Compound  Symmetry  Case  observed  Functional  Remark  Formation energy [eV per atom]
sodium stannate (Na2SnO3)  C2/c  -  Na2SnO3 (phase not stated): formation enthalpy = -276 kcal/mol (298 K)  WC  doubtful: it includes the strain energy of another functional's geometry  -1.78
TiTaCN  R3m  -  -  PBEsol  -  -1.23
rutile (titanium dioxide)  -  -  formation enthalpy = -944 kJ/mol (rutile, 298 K)  PBE  doubtful: it includes the strain energy of another functional's geometry  -2.99
HfSnSi2O8  Immm  -  -  LDA  doubtful: it includes the strain energy of another functional's geometry  -2.84
W4S5Te3  P3m1  -  -  vdW-DF-cx  -  -0.57
HfOs2  P63/mmc  -  -  PET-OMat-S (machine-learned potential)  -  -0.41
Mg2AgSn2  I41/amd  -  -  PBEsol  -  -0.12
TiTaSiGe  Pmmn  -  -  PBE  -  -0.35
GaAl2N3  Cmc2_1  -  -  PBEsol  -  -1.22
In3Sn  Cmmm  -  -  r2SCAN  -  0.05
HfZrCO  R3m  -  -  MACE-MPA-0 (machine-learned potential)  -  -1.86
hexagonal Laves phase YOs2  -  -  formation enthalpy = -74.4 kJ/mol (powder, direct synthesis calorimetry at 1473 K)  MACE-MPA-0 (machine-learned potential)  -  -0.30
W2Mo2Te5Se3  Cm  -  -  PET-OMAD-S+D3(BJ) (machine-learned potential)  -  -0.32
WGeSi  Cmcm  -  -  PW91  doubtful: it includes the strain energy of another functional's geometry  -0.04
Ga2TeSe  R3m  2D slab, 1L  -  PET-MAD-S 1.6+D3(BJ) (machine-learned potential)  -  -0.48
SnS2  Fd-3m  -  SnS2 (P-3m1): formation enthalpy = -153.6 kJ/mol (298 K)  PBE  -  -0.38
SiGeS2Se2  P21/m  -  -  optB88-vdW  doubtful: it includes the strain energy of another functional's geometry  -0.32
Al4PSb2As  I-4  -  -  MACE-MPA-0 (machine-learned potential)  -  -0.33
HfSeTe  P3m1  -  -  LDA  doubtful: it includes the strain energy of another functional's geometry  -1.07
Hf4Te3Se5  -  2D slab  -  LDA  doubtful: it includes the strain energy of another functional's geometry  -1.04
Li8Se3SO16  P1  -  -  SevenNet-0 (machine-learned potential)  -  -1.59
rubidium tetrafluoroaluminate (RbAlF4)  P4/mbm  -  -  PET-MAD-S 1.6 (machine-learned potential)  -  -3.67
NiPtPdAu  Cm  -  -  revPBE  doubtful: it includes the strain energy of another functional's geometry  0.07
Al3BNP3  Amm2  -  -  MACE-MPA-0 (machine-learned potential)  -  -0.60